Computed values

Q: What does GGA-PBEsol give for cubic MoNiSi (F-43m)?
A: The DOS near EF (about ±0.2 eV) is 1.232 states/eV per atom, the Fermi velocity averaged over the Fermi surface is 2.114 10⁵ m/s, the spin polarisation in the vicinity of the Fermi level is 13.82 % and the maximum site-projected spin moment is 0.643 μB.

Task: estimate the SevenNet-l3i5 (machine-learned potential) result for 3C-SiC (F-43m).
Answer: atomic volume 10.5 Å^3/atom
When SiC (F-43m) is measured, the volume is 10.35 Å³/atom (diffraction).

Q: What does GGA-PBEsol give for tetragonal Ag2CoAl (P4/mmm) (at a pressure of 4 GPa)?
A: The atomic volume is 13.9 Å^3/atom.

Q: What does PBE+D3(BJ) give for rhombohedral Sb2S3 (R-3m)?
A: The elastic stiffness c33 is 40.77 GPa and the elastic stiffness c44 is 23.73 GPa.

Task: estimate the GGA-PBEsol result for rhombohedral Li2TaNbO6 (R3) (+3% uniaxial strain parallel to [1-100]).
Answer: c 13.70 Å, mass density 5.957 g/cm3, nearest-neighbor distance averaged over all atoms 1.932 Å, shortest Li–neighbor distance in the first coordination shell 2.040 Å, longest center-to-vertex distance in the Li coordination polyhedron 2.333 Å and average lateral strain -0.604 %

Q: What does GGA-PBEsol give for CuScO2 (R3m) (on the lattice of CuGaO2) (remark: without LO-TO splitting)?
A: The ω_max(Γ) is 606 1/cm.

Task: estimate the GGA-PBEsol result for monoclinic InAg7S4 (C2/m).
Answer: average nearest-neighbor distance at the 4-coordinate S site 2.422 Å

Task: estimate the GGA-PBE result for a 2D sheet of NbS2 (remark: without LO-TO splitting).
Answer: ω_max(Γ) 391 1/cm

Task: estimate the vdW-DF2 result for BaAlPb (P-6m2).
Answer: atomic volume 37.8 Å^3/atom

Task: estimate the rev-vdW-DF2 result for trigonal GaBNP (P3m1).
Answer: mass density 4.024 g/cm3, nearest-neighbor distance averaged over all atoms 1.948 Å, unit-cell parameter a 3.104 Å, c 12.42 Å and mean radius of the first coordination shell around the gallium site 2.251 Å

Task: estimate the GGA-PBEsol result for monoclinic Pt2Ni2GeSi3 (Pm).
Answer: shortest Ni–neighbor distance in the first coordination shell 2.351 Å and longest center-to-vertex distance in the Ni coordination polyhedron 2.909 Å

Task: estimate the PET-OMat-S (machine-learned potential) result for trigonal GaAlNAs (P3m1).
Answer: atomic volume 16.5 Å^3/atom

Task: estimate the GGA-PBEsol result for rhombohedral ZrTa6C7 (R-3m) (at a pressure of 4 GPa).
Answer: DOS near EF (about ±0.4 eV) 0.292 states/eV per atom

Task: estimate the PET-MAD-S 1.6 (machine-learned potential) result for rhombohedral Hg2AsF (R3m).
Answer: elastic stiffness c11 66.58 GPa, elastic stiffness c12 66.85 GPa, elastic stiffness c13 20.02 GPa, elastic stiffness c33 33.48 GPa and elastic stiffness c44 6.49 GPa

Task: estimate the PET-MAD-S 1.6 (machine-learned potential) result for orthorhombic Ti2W5 (Fmmm).
Answer: Hill shear modulus 71.88 GPa and aggregate Young's modulus Y (VRH) 191.8 GPa

Q: What does GGA-PBE give for FeAl (Pm-3m) (+2.4% biaxial strain in the (001) plane)?
A: The mass density is 5.665 g/cm3, the nearest-neighbor distance averaged over all atoms is 2.509 Å, the shortest Al–neighbor distance in the first coordination shell is 2.509 Å, the longest center-to-vertex distance in the Al coordination polyhedron is 2.509 Å and the strain perpendicular to the (001) plane is -2.456 %.
As measured, unstrained FeAl (Pm-3m) has a density of 5.56 g/cm³.

Q: What does SevenNet-l3i5 (machine-learned potential) give for monoclinic ScCu3In2O6 (C2/m) (+1% uniaxial strain parallel to [010])?
A: The E_strained − E_unstrained is 0.495 meV/atom and the uniaxial stress (tension positive) is 1.136 GPa.

Q: What does PET-OMat-S (machine-learned potential) give for monoclinic TiWNi2Si4 (P2/m) (at a pressure of 8 GPa)?
A: The atomic volume is 12.7 Å^3/atom.

Q: What does GGA-PBEsol give for In2TeS (Ima2) (+1.2% biaxial strain in the (001) plane)?
A: The longest center-to-vertex distance in the Te coordination polyhedron is 2.824 Å and the strain perpendicular to the (001) plane is -0.810 %.

Task: estimate the LDA result for orthorhombic TaGe2 (Pnma).
Answer: DOS near EF (about ±0.4 eV) 0.469 states/eV per atom

Task: estimate the GGA-PBE result for orthorhombic Ni2CuIn (Amm2).
Answer: DOS near EF (about ±0.2 eV) 0.463 states/eV per atom

Q: What does PBE+D3(BJ) give for rhombohedral Sb2Se2Te (R-3m) (biaxial ε∥ = -1%, (0001) plane)?
A: The E_strained − E_unstrained is 1.537 meV/atom and the average in-plane stress (σxx + σyy)/2 (tensile > 0) is -0.878 GPa.

Q: What does GGA-PBE give for In2Ga3P3As2 (Cm) (-2.25% biaxial strain in the (100) plane, other dimensions held)?
A: The nearest-neighbor distance averaged over all atoms is 2.406 Å, the shortest As–neighbor distance in the first coordination shell is 2.445 Å and the longest center-to-vertex distance in the As coordination polyhedron is 2.638 Å.

Q: What does PBE0@PBE give for cubic BaSnO3 (Pm-3m) (+1% uniaxial deformation along [111], cell otherwise fixed)?
A: The calculated band gap Eg is 3.17 eV.
In the lab, unstrained BaSnO3 (perovskite, Pm-3m) shows a band gap of 3.1 eV.